{"formula": "Ni3La3Si", "sg": "C2/m", "case": "(20-1) surface plane", "xc": "DFT (r2SCAN)", "CH4 adsorption energy ΔE_ads in the molecular state from r2SCAN [eV]": -0.14}
{"formula": "Rb2Pt(CN)4", "sg": "Imma", "xc": "r²SCAN+rVV10, with faces that a learned potential relaxed and DFT didn't", "formation energy of a 5 nm nanoparticle from MLIP-relaxed slabs (no DFT relaxation) [eV/atom]": -0.224}
{"formula": "Ga2Fe3Ge4", "sg": "Cmcm", "xc": "DFT (r2SCAN)", "net magnetization [μ_B/atom]": 0.00}
{"formula": "LaGaTe2", "sg": "Cmcm", "case": "(010) surface", "xc": "r²SCAN+rVV10", "work function φ [eV]": 4.33}
{"formula": "M'-type TaGdO4", "xc": "DFT (r2SCAN)", "mass per unit volume [g cm⁻³]": 8.81, "energy above the convex hull of competing phases [meV per atom]": -62, "cohesive energy [eV/atom]": 7.38}
{"formula": "Ca3SnN", "sg": "Pm-3m", "xc": "DFT (r2SCAN)", "net magnetization [μ_B/atom]": 0.09}
{"formula": "Zr5Ge4", "sg": "P63/mcm", "case": "(0001) surface", "xc": "DFT (r2SCAN)", "work function φ [eV]": 3.65}
{"formula": "ordered MgTe0.25Se0.75", "sg": "R-3m", "case": "(01-18) surface plane", "xc": "r²SCAN+rVV10", "VBM depth below vacuum [eV]": 4.55}
{"formula": "TmBi2O4I", "sg": "P4/mmm", "xc": "r²SCAN+D4", "remark": "4f moments left out", "net magnetization [μ_B/atom]": 0.00}
{"formula": "Zn7Mo", "sg": "Fm-3m", "case": "(111) surface plane, slab: large", "xc": "the study of adsorption in BEEF-vdW (on RPBE's structures)", "BEEF-vdW ensemble spread in ΔE_ads(NH3) [eV]": 0.20}
{"formula": "Ga3Y", "sg": "P6_3/mmc", "xc": "DFT (r2SCAN)", "volume [Å^3/atom]": 19.2}
{"formula": "Sn2Sr3O7", "sg": "Cmc2_1", "xc": "hybrid DFT (HSE06)", "calculated energy band gap [eV]": 4.12}
{"formula": "NbCaF6", "sg": "R-3m", "xc": "hybrid DFT (HSE06)", "calculated min. direct gap [eV]": 2.36, "bandgap calculated with spin–orbit coupling (SOC) [eV]": 2.21}
{"formula": "Nb5Pt3", "sg": "Cmmm", "xc": "DFT (r2SCAN)", "bulk elastic modulus [GPa]": 222}
{"formula": "Ir3Co5", "sg": "C2/c", "xc": "DFT (r2SCAN)", "calculated energy band gap [eV]": 0.00}
{"formula": "Cu3AsS4", "sg": "I-42m", "xc": "hybrid DFT (HSE06)", "calculated energy band gap [eV]": 0.72, "measured": "band gap = 1.2 eV"}
{"formula": "Nb5Se2S2", "sg": "C2/m", "case": "(001) surface plane", "xc": "DFT (r2SCAN)", "remark": "on (001), next to Nb", "r2SCAN activation energy for dissociation of adsorbed H2 [eV]": 0.44, "H2 dissociation barrier starting from the gas-phase molecule at the r2SCAN level [eV]": 0.11, "r2SCAN dissociative adsorption energy of H2 (adjacent fragments) [eV]": -0.03, "transition-state (TS) energy for H2 splitting at the r2SCAN level [eV]": 0.11}
{"formula": "MgO", "sg": "Fm-3m", "case": "(100) surface", "xc": "r²SCAN+U", "surface formation energy [J/m²]": 1.09, "measured": "surface energy = 1.2 J/m² (periclase, single crystal, (100) face, 298 K, cleavage)"}
{"formula": "Cu4Nd3Ge4", "sg": "Immm", "xc": "DFT (r2SCAN)", "bulk elastic modulus [GPa]": 98}
{"formula": "AuHf4C2N", "sg": "R-3m", "case": "(01-18) surface plane", "xc": "DFT (PBEsol)", "surface formation energy [J/m²]": 1.69}
{"formula": "Fe3Te4", "sg": "R-3", "xc": "DFT (r2SCAN)", "net magnetization [μ_B/atom]": 1.03}
{"formula": "Sc6O", "sg": "P-31m", "xc": "DFT (r2SCAN)", "net magnetization [μ_B/atom]": 0.00}
{"formula": "Ni2TaSe3", "sg": "P2_1/m", "xc": "r²SCAN+rVV10", "exfoliation energy per unit area [meV/Å^2]": 22.8}
{"formula": "Bi5MgLa3", "sg": "P6_3/mcm", "xc": "DFT (r2SCAN)", "heat of formation [eV/atom]": -0.88}
{"formula": "SnLa2As", "sg": "R-3m", "xc": "DFT (r2SCAN)", "bulk elastic modulus [GPa]": 57}
{"formula": "KSr4B3O9", "sg": "Ama2", "case": "H in an interstitial position", "xc": "derived from the study of a defect (r²SCAN, against HSE06's band edges), and from the study of self-trapping (r²SCAN, with the carrier's self-interaction removed)", "reaction energy for replacement of a hole by a proton [eV]": -0.82}
{"formula": "fcc Ni", "case": "non-spin-polarized", "xc": "DFT (r2SCAN)", "volume [Å^3/atom]": 10.4, "measured": "Ni (Fm-3m): volume = 10.94 Å³/atom (diffraction)"}
{"formula": "Mg5SrGe2", "sg": "Immm", "xc": "DFT (r2SCAN)", "mass per unit volume [g cm⁻³]": 3.15, "energy above the convex hull of competing phases [meV per atom]": 43, "cohesive energy [eV/atom]": 2.59, "DOS at the Fermi level [per eV per atom]": 0.28}
{"formula": "YGe2", "sg": "Cmmm", "xc": "DFT (PBEsol)", "calculated energy band gap [eV]": 0.00, "measured": "YGe2 (phase not stated): band gap = 0 eV (a metal, no gap)"}
{"formula": "Gd2GeO5", "sg": "P2_1/c", "xc": "DFT (r2SCAN)", "heat of formation [eV/atom]": -3.09}
{"formula": "CuBa2O2Br2", "sg": "I4/mmm", "xc": "r²SCAN+rVV10", "bulk elastic modulus [GPa]": 48}
{"formula": "Sc3Al5O12", "sg": "Ia-3d", "case": "neutral O vacancy", "xc": "DFT (r2SCAN)", "total magnetic moment change ΔM upon vacancy formation [μ_B]": 0.00}